| Formula | Symmetry | Case | Theory | Calculated smallest direct gap [eV] | experimental value |
|---|---|---|---|---|---|
| Ge2BiInTe5 | Cm | - | optB88-vdW | 0.654 | - |
| K2WO4 | Fd-3m | - | M08-SO | 9.008 | - |
| SrPb5Te6 | C2/m | (010) plane strained biaxially by +4.5% | optB88-vdW | 1.055 | - |
| Rb2AgRhH6 | P-3m1 | - | GGA-PBEsol | 2.195 | - |
| SrCaCl4 | Cmmm | - | GGA-PBEsol | 5.264 | - |
| InGaTe2 | P3m1 | - | HSE06+D3(BJ) | 0.897 | - |
| NaYIn2Cl6 | R3 | - | GGA-PBEsol | 3.565 | - |
| K2MgSiTe4 | I-4 | - | PBE0+SOC | 2.990 | - |
| HfSn2GeO8 | C2/m | - | GGA-PBEsol | 1.911 | - |
| alpha-MoTe2 | - | uniaxial strain ε = +0.5% along [11-20] | HSE | 1.395 | unstrained MoTe2 (P63/mmc): smallest direct gap 1.03 eV (room-temperature photoluminescence) |
| Cd3BeS2Te2 | P3m1 | P = 6 GPa | LAK | 0.812 | - |
| Pb3CdSSe3 | Imm2 | (001) plane strained biaxially by -1% | mTASK | 2.176 | - |
| Be2SnGeP4 | I-4 | -1% biaxial strain in the (001) plane | DD-RSH-CAM | 1.823 | - |
| Li3AsO4 | I-42m | - | AM05 | 4.354 | - |
| Cd5ZnS6 | P3m1 | - | HSE | 2.189 | - |
| wurtzite AlSb | - | +1.5% (0001) biaxial strain, out-of-plane dimension fixed | HSE | 1.414 | unstrained AlSb (cubic): smallest direct gap 2.3 eV (4.2 K, at the Γ point) |
| hexagonal Y2O3 | P-3m1 | - | r2SCAN+D3(BJ) | 5.266 | Y2O3 (Ia-3): band gap 5.6 eV (approximate value) |
| CaO | P42/mnm | - | GW (G₀W₀@HSE06) | 5.216 | CaO (phase not stated): smallest direct gap 6.93 eV (85 K, from exciton states) |
| In2BP3 | I-4m2 | (001) plane strained biaxially by -1% | M11 | 5.511 | - |
| RbNaZnS2 | C2/c | lattice fixed to that of CsNaZnS2 | HSE | 3.196 | - |
| AuPbAs | R3m | - | GW (G₀W₀@r2SCAN) | 0.804 | - |
| SrGeN2O8 | C2/m | - | HSE | 5.058 | - |
| tetragonal BaTiO3 | P4mm | - | HISS | 4.586 | smallest direct gap 3.05 eV (298 K, optical absorption) |
| Cu2CrS4 | I-42m | - | r²SCAN | 0.728 | - |